First-principles data

formula	symmetry	system	functional	result	observed
SnSi3	Cm	-1.5% biaxial strain in the (001) plane	PBEsol	lowest optical phonon at the zone centre (negative if imaginary) 47.27 cm⁻¹	-
rock-salt ITl	-	in the unit cell of TlAt	PBEsol	mean electronic relative permittivity 6.161; long-wavelength refractive index (mean over directions) 2.482; birefringence (extraordinary less ordinary index) 0.000	unstrained ITl (Cmcm): electronic permittivity = 7.7 (square of refractive index, labelled sodium D line); unstrained ITl (β): refractive index = 2.78 (at 750 nm)
molybdenum silicide MoSi2	No. 123	-	PBEsol	formation energy -0.15 eV per atom	MoSi2 (I4/mmm): formation enthalpy = -132 kJ/mol (298 K, Knudsen effusion)
ZrV4W intermetallic	No. 216	-	HISS	calculated band gap 0.00 eV	-